DFT results

According to PET-OMat-S (machine-learned potential), Sc4Au3In (R-3m) (remark: without LO-TO splitting) has a highest zone-center phonon of 208 cm-1. At the r2SCAN meta-GGA level, beta-tellurium trioxide (-3% biaxial strain in the (0001) plane) (remark: without LO-TO splitting) shows a highest zone-center phonon of 866 cm-1. According to DFT (PBEsol), rhombohedral Li5H4F (R-3m, No. 166) (remark: without LO-TO splitting) has a highest zone-center phonon of 1107 cm-1. According to DFT (PBEsol), cubic YGaF6 (Fm-3m, No. 225) (remark: without LO-TO splitting) has a highest zone-center phonon of 638 cm-1. According to HSE06+D3(BJ), CdSbO2F (P21/m) (+1% biaxial strain in the (100) plane, other dimensions held) (remark: without LO-TO splitting) has a highest zone-center phonon of 685 cm-1. According to N12, NbAs2 (C2/m) (-1.5% biaxial strain in the (100) plane) (remark: without LO-TO splitting) has a highest zone-center phonon of 315 cm-1. In experiments on unstrained NbAs2 (monoclinic, C2/m), the highest zone-centre phonon is 300 cm⁻¹ (single crystal, 10 K, polarized Raman scattering). According to MACE-MPA-0 (machine-learned potential), cubic Nb4Rh4Bi3Sb (P-43m, No. 215) (remark: without LO-TO splitting) has a highest zone-center phonon of 188 cm-1. According to HSE06 hybrid DFT, In4Co4BiSb3 (P-43m) (remark: without LO-TO splitting) has a highest zone-center phonon of 197 cm-1. According to PET-MAD-S 1.6 (machine-learned potential), monoclinic Ta10MoW (C2/m, No. 12) (+0.75% biaxial strain in the (001) plane) (remark: without LO-TO splitting) has a highest zone-center phonon of 185 cm-1. At the HSE06 hybrid DFT level, cubic Ba2P (Fm-3m, No. 225) (remark: without LO-TO splitting) shows a highest zone-center phonon of 185 cm-1. At the DFT (PBEsol) level, trigonal LuAlSi2 (P-3m1, No. 164) (remark: without LO-TO splitting) shows a highest zone-center phonon of 403 cm-1. At the MACE-MPA-0 (machine-learned potential) level, Cr4Mg (I4/m) (remark: without LO-TO splitting) shows a highest zone-center phonon of 278 cm-1. At the HSE06 hybrid DFT level, rhombohedral Cd2Be4S5Se (R3m, No. 160) (remark: without LO-TO splitting) shows a highest zone-center phonon of 653 cm-1. According to DFT (PBEsol), tetragonal Si3CGe2 (I-4m2, No. 119) (-1.2% uniaxial strain along [110]) (remark: without LO-TO splitting) has a highest zone-center phonon of 575 cm-1. According to r2SCAN meta-GGA, CsBiTe2 (R-3m) (remark: without LO-TO splitting) has a highest zone-center phonon of 126 cm-1. According to HSE06 hybrid DFT, orthorhombic Sc2GaP (Cmcm, No. 63) (remark: without LO-TO splitting) has a highest zone-center phonon of 371 cm-1.